DFT results

At the r2SCAN+rVV10+SOC level, InGa2TeSSe (Cm) shows a volume of 27.6 Å³ per atom. According to LDA, CsYSeTe (R3m) has a mean electron effective mass of 0.47 electron masses. At the r2SCAN level, rhombohedral AuNaF6 (No. 148) shows a density of 5.328 g/cm³, a mean distance to the nearest neighbour of 2.005 Å, a lattice constant a of 7.297 Å, a lattice constant c of 6.771 Å and a mean distance from the Na site to its 12 nearest neighbours of 2.727 Å. When it is measured, a = 5.237, c = 15.042 Å (powder XRD). According to rSCAN, cubic InCoPtSc (No. 216) (remark: doubtful: it includes the strain energy of another functional's geometry) has a formation energy of -0.69 eV per atom. According to vdW-DF3-opt1, orthorhombic S (No. 63) (remark: without LO-TO splitting) has a highest zone-center phonon frequency of 707 cm⁻¹. Measurements on S (Fddd) find a highest zone-centre phonon of 476.8 cm⁻¹ (vibrational spectroscopy below 20 K). According to rSCAN, trigonal PdHfTe4 (No. 164) has a volume of 29.6 Å³ per atom. According to PBEsol, RbKAuAs (P21/m) (remark: doubtful) has a mean electronic relative permittivity of 7.308 and a long-wavelength refractive index (mean over directions) of 2.703. At the BEEF-vdW level, tetragonal PtS (strained +1.5% in shear between [110] and [001]) (remark: without LO-TO splitting) shows a highest zone-center phonon frequency of 438 cm⁻¹. According to PBEsol, rhombohedral Hg7Se6Te (No. 160) (under an applied pressure of 0.5 GPa) (remark: without LO-TO splitting) has a highest zone-center phonon frequency of 178 cm⁻¹. According to HSE06, tetragonal RuCaSi2 (No. 123) (remark: without LO-TO splitting) has a highest zone-center phonon frequency of 407 cm⁻¹. At the HSE06 level, orthorhombic AgPdSrBa (No. 38) shows a volume of 32.2 Å³ per atom. At the r2SCAN level, tetragonal Al2Ag4TiSc (No. 123) shows a volume of 17.0 Å³ per atom. According to LDA, tetragonal Ni2CoFe (No. 123) (+1% biaxial strain parallel to (001)) has a density of states within about 0.2 eV of the Fermi level of 0.878 states/eV per atom, a mean Fermi velocity of 2.940 10⁵ m/s, a spin polarisation near the Fermi level of -44.83 %, a largest spin moment on one atom of 2.540 μB, an energy relative to the unstrained cell of 2.264 meV/atom and a mean in-plane stress, positive in tension of 3.311 GPa. At the r2SCAN level, hexagonal AlScGe (No. 189) shows a density of states within about 0.2 eV of the Fermi level of 0.391 states/eV per atom. At the PET-OMAD-S (machine-learned potential) level, tetragonal NbZrSe4 (No. 119) shows a bulk modulus of 56 GPa. According to PBEsol, Mo2AlRh (P4/mmm) (remark: without LO-TO splitting) has a highest zone-center phonon frequency of 324 cm⁻¹.